{"compound": "RbMnI3", "space_group": "No. 74", "method": "r2SCAN meta-GGA", "maximum altermagnetic spin splitting [eV]": 0.18, "average altermagnetic spin splitting [eV]": 0.024, "stabilization energy of the best altermagnetic state over the best non-altermagnetic state [meV per magnetic atom]": 7.2}
{"compound": "FeTlAs", "space_group": "No. 123", "method": "DFT (PBE)", "ΔHf [eV per atom]": -0.02}
{"compound": "SrAlPbH", "space_group": "No. 156", "method": "r2SCAN meta-GGA", "ΔHf [eV per atom]": -0.46}
{"compound": "CoFeAlO4", "space_group": "No. 74", "method": "r2SCAN+U", "volume [Å^3/atom]": 10.2}
{"compound": "AgF2", "space_group": "P41212", "observed": "AgF2 (alpha-AgF2, Pbca): band gap 2.2 eV (ceramic, spectroscopic ellipsometry)", "method": "r2SCAN meta-GGA", "calculated minimum direct band gap [eV]": 0.84}
{"compound": "LuFe2HfO6", "space_group": "No. 7", "method": "r2SCAN+U", "volume [Å^3/atom]": 11.2}
{"compound": "MnCo2P2", "space_group": "No. 139", "method": "r2SCAN meta-GGA", "ΔHf [eV per atom]": -0.45}
{"compound": "rhombohedral boron monosulfide", "method": "r2SCAN meta-GGA", "density [g/cc]": 2.46, "cohesive energy (E_coh) [eV per atom]": 5.05}
{"compound": "caesium nickel chloride (CsNiCl3)", "space_group": "No. 221", "method": "DFT (PBE)", "density [g/cc]": 4.07, "signed distance to the hull of all other phases (positive above) [meV atom⁻¹]": 101, "cohesive energy (E_coh) [eV per atom]": 3.11}
{"compound": "Eu2HBO5", "space_group": "No. 1", "method": "r2SCAN meta-GGA", "ΔHf [eV per atom]": -2.65}
{"compound": "CsFeO2", "space_group": "No. 9", "observed": "CsFeO2 (Pbca): ordered moment 3.9 μB (for Fe, neutron powder diffraction)", "method": "r2SCAN+U+rVV10", "largest atomic magnetic moment [Bohr magnetons]": 3.66, "magnetization [T]": 0.00, "energy by which FM order is favored over the best competing order [meV per magnetic atom]": -350}
{"compound": "Na2SrCdAs2", "space_group": "No. 26", "method": "r2SCAN+rVV10", "volume [Å^3/atom]": 24.6}